F (Cmce), at 3 GPa by DFT-LDA → volume 10 Å³/atom
KLaS2 (R-3m, rhombohedral), -1.5% uniaxial strain along [1-100] by PET-OMat-S (machine-learned potential) → volume 29 Å³/atom [measured: unstrained KLaS2 (R-3m): volume = 28.79 Å³/atom (300 K, diffraction)]
Pd5Sn (C2, monoclinic) by PET-OMAD-S (machine-learned potential) → volume 15 Å³/atom
Sn2GaSbS5 (R3m, rhombohedral) by r2SCAN+rVV10 (remark: doubtful: it relaxed to a cell whose proportions differ from the given one's by over 8%) → volume 25 Å³/atom
ordered InP0.75Sb0.25 (P3m1, trigonal) by GFN1-xTB (tight binding) → volume 28 Å³/atom
ZnSiSb2 (Pna21) by DFT (PBEsol) → volume 27 Å³/atom
Ti6Ga2C (P4/mmm, tetragonal) by hybrid DFT (HSE06) → volume 15 Å³/atom
ordered Mg0.5Zn0.5O (P3m1, trigonal), +1% biaxial strain in the (0001) plane by DFT-LDA → volume 12 Å³/atom
ScHfAl (P4/nmm, tetragonal) by DFT (r2SCAN) → volume 22 Å³/atom
diamond (C), +2.4% uniaxial strain along [111] by rev-vdW-DF2 → volume 6 Å³/atom [measured: unstrained C (Fd-3m): volume = 5.67 Å³/atom (diffraction)]
LaNb2Al4 (I4/mmm) by MACE-MPA-0 (machine-learned potential) → volume 19 Å³/atom
Au2Ag5 (C2/m, monoclinic) by DFT (PBEsol) → volume 17 Å³/atom
MgZrGa2 (P4/mmm) by DFT (PBEsol) → volume 17 Å³/atom
AlNbO4 (Cmmm, orthorhombic), -3% uniaxial strain along [100] by SCAN+rVV10 → volume 10 Å³/atom
ordered Zr2Se0.75S0.25 (Imm2, orthorhombic) by DFT (PBEsol) → volume 21 Å³/atom
V4GaSnC2 (P-6m2, hexagonal) by DFT (PBEsol) → volume 12 Å³/atom